Calculated properties

SG4 run on niggliite (PtSn), -1.5% (0001) biaxial strain (remark: without LO-TO splitting) finished: highest zone-center phonon frequency = 190 cm-1
PBEsol+D3 run on CaClI (C2/m), -3% uniaxial strain along [001] (remark: without LO-TO splitting) finished: highest zone-center phonon frequency = 253 cm-1
HISS run on Cu2ZnBr4 (P-42m), at 1.5 GPa (remark: without LO-TO splitting) finished: highest zone-center phonon frequency = 220 cm-1
PBEsol run on WTa2V3C3 (P3m1) (remark: without LO-TO splitting) finished: highest zone-center phonon frequency = 685 cm-1
optB88-vdW run on L21 HfRh2Al (remark: without LO-TO splitting) finished: highest zone-center phonon frequency = 266 cm-1
r²SCAN+D3(BJ)-ATM run on BaSrScNbO6 (Cm), +1% (001) biaxial strain (remark: without LO-TO splitting) finished: highest zone-center phonon frequency = 804 cm-1
PET-OMAD-S (machine-learned potential) run on CdZnIn4O8 (F-43m) (remark: without LO-TO splitting) finished: highest zone-center phonon frequency = 615 cm-1
PET-MAD-S 1.6+D3(BJ) (machine-learned potential) run on In2GaAl2Sb5 (Imm2) (remark: without LO-TO splitting) finished: highest zone-center phonon frequency = 324 cm-1
HSE06 run on HfNiBi (F-43m) (remark: without LO-TO splitting) finished: highest zone-center phonon frequency = 184 cm-1
r2SCAN run on In4SSe (C2/m) (remark: without LO-TO splitting) finished: highest zone-center phonon frequency = 170 cm-1
r2SCAN run on LaSe2 (lanthanum diselenide) (Immm) (remark: without LO-TO splitting) finished: highest zone-center phonon frequency = 288 cm-1
PBEsol run on MgHgZn2Se4 (P3m1) (remark: without LO-TO splitting) finished: highest zone-center phonon frequency = 306 cm-1
r2SCAN run on CdHg2ZnS4 (Cm) (remark: without LO-TO splitting) finished: highest zone-center phonon frequency = 312 cm-1
PBEsol run on ZrMo2N (P4/nmm), on the lattice of ZrNb2N (remark: without LO-TO splitting) finished: highest zone-center phonon frequency = 480 cm-1
PET-OMat-S+D3(BJ) (machine-learned potential) run on Sc3In3Ga2N8 (P2/m) (remark: without LO-TO splitting) finished: highest zone-center phonon frequency = 624 cm-1
r2SCAN run on SrC2-II (C2/c) (remark: without LO-TO splitting) finished: highest zone-center phonon frequency = 1913 cm-1; vs expt.: SrC2 (I4/mmm): highest zone-centre phonon = 1850 cm⁻¹ (powder)
PBEsol run on YBS3 (C2/m) (remark: without LO-TO splitting) finished: highest zone-center phonon frequency = 686 cm-1
MACE-MPA-0 (machine-learned potential) run on KRhS2 (R-3m) (remark: without LO-TO splitting) finished: highest zone-center phonon frequency = 328 cm-1
MACE-MPA-0 (machine-learned potential) run on HfNbCr4 (F-43m) (remark: without LO-TO splitting) finished: highest zone-center phonon frequency = 299 cm-1
r2SCAN run on Cr5Ta (P6/mmm) (remark: without LO-TO splitting) finished: highest zone-center phonon frequency = 404 cm-1
r²SCAN+D3(BJ) run on SrN3I (P21/m) (remark: without LO-TO splitting) finished: highest zone-center phonon frequency = 2143 cm-1
HSE06 run on LaCuTe (P4/nmm) (remark: without LO-TO splitting) finished: highest zone-center phonon frequency = 142 cm-1
PET-OMAD-S (machine-learned potential) run on LaRu2Ge2 (I4/mmm), in the LaCo2Ge2 lattice (remark: without LO-TO splitting) finished: highest zone-center phonon frequency = 307 cm-1
PBEsol run on CsMg2Zn2As3 (Pmmm) (remark: without LO-TO splitting) finished: highest zone-center phonon frequency = 300 cm-1